First-principles data

scacchite (MnCl2) (space group R-3m), sheet, 3 layers by r2SCAN (remark: not the ground state) -> largest local spin magnetic moment μ_spin 4.528 Bohr magnetons
Sc2Te3 (space group R-3m), neutral missing Te atom (3-fold site), 35-atom simulation cell by LDA -> largest local spin magnetic moment μ_spin 0.017 Bohr magnetons
NaCrSe2 (space group R-3m) by HSEsol -> largest local spin magnetic moment μ_spin 3.256 Bohr magnetons; vs measured: ordered moment = 2.3 μB (for Cr, neutron diffraction)
(0001)-oriented ilmenite NiTiO3 surface, film 9.2 angstroms in thickness by PBE -> largest local spin magnetic moment μ_spin 1.539 Bohr magnetons
BiVP2Br2 (space group Pm), sheet, 2 layers by HSEsol -> largest local spin magnetic moment μ_spin 1.203 Bohr magnetons
K3TaNb2O9 (space group P4mm), neutral missing Nb atom (site 1 of 2), 30-atom simulation cell by PBE -> largest local spin magnetic moment μ_spin 0.579 Bohr magnetons
(0001)-oriented EuCd2As2 surface (space group P-3m1), film 7.3 angstroms in thickness by PBE -> largest local spin magnetic moment μ_spin 6.608 Bohr magnetons
CrTaO4 (space group Pmn2_1) by WC -> largest local spin magnetic moment μ_spin 2.814 Bohr magnetons
(11-20)-oriented NiAs-type CrTe surface, film 6.1 angstroms in thickness by HSE06 -> largest local spin magnetic moment μ_spin 4.027 Bohr magnetons
HfGe2SiO8 (space group Cmmm), substitutional N on the O site (next to 2 Ge and 1 Hf), doped with 12.5% nitrogen by PBEsol (remark: doubtful) -> largest local spin magnetic moment μ_spin 0.505 Bohr magnetons
CeTe, (110)-oriented slab, roughly 8 Å in thickness, outermost Ce sites occupied by Bi by r2SCAN -> largest local spin magnetic moment μ_spin 0.860 Bohr magnetons
CaF2 (space group Fm-3m), substitutional O on the F site, 1 in every 32 substituted by PBEsol (remark: doubtful) -> largest local spin magnetic moment μ_spin 0.789 Bohr magnetons
Hf2TiVO8 (space group P2/m) by PBE -> largest local spin magnetic moment μ_spin 0.806 Bohr magnetons
Mg4AsBr3Cl2 (space group P-62m), substitutional Cu on the Mg site (next to 2 As and 3 Br), doped with 12.5% copper by r2SCAN -> largest local spin magnetic moment μ_spin 0.355 Bohr magnetons
Ti3VO8 (space group C2/m) by HSE06 -> largest local spin magnetic moment μ_spin 0.963 Bohr magnetons
(100)-oriented YCrO3 surface (space group Pnma), film 5.6 angstroms in thickness by r2SCAN (remark: not the ground state) -> largest local spin magnetic moment μ_spin 2.807 Bohr magnetons
Cu2Sb-type MnAlGe (space group P4/nmm), (001) surface, 5.8 Å film by PBE -> largest local spin magnetic moment μ_spin 2.161 Bohr magnetons
(11-20)-oriented MnHgSeTe surface (space group P3m1), film 6.6 angstroms in thickness by HSE06 (remark: not the ground state) -> largest local spin magnetic moment μ_spin 4.484 Bohr magnetons
(001)-oriented rutile-type VF2 surface, film 6.6 angstroms in thickness by PBE+U -> largest local spin magnetic moment μ_spin 2.790 Bohr magnetons
HfVO4 (space group Cmmm) by PBEsol -> largest local spin magnetic moment μ_spin 0.819 Bohr magnetons
Zn6SeS2Te3 (space group P31m), substitutional Ga on the Zn site (next to 2 S, 1 Se and 1 Te), 1 in every 18 substituted by HSE06 -> largest local spin magnetic moment μ_spin 0.182 Bohr magnetons
FeAl2O4 spinel by PBE -> largest local spin magnetic moment μ_spin 3.483 Bohr magnetons
KCrS2 (space group R-3m) by revTPSS -> largest local spin magnetic moment μ_spin 2.994 Bohr magnetons; vs measured: ordered moment = 3.04 μB (for Cr, by neutron scattering)
(0001)-oriented C40 CrSi2 surface, film 4.2 angstroms in thickness by PBEsol -> largest local spin magnetic moment μ_spin 1.437 Bohr magnetons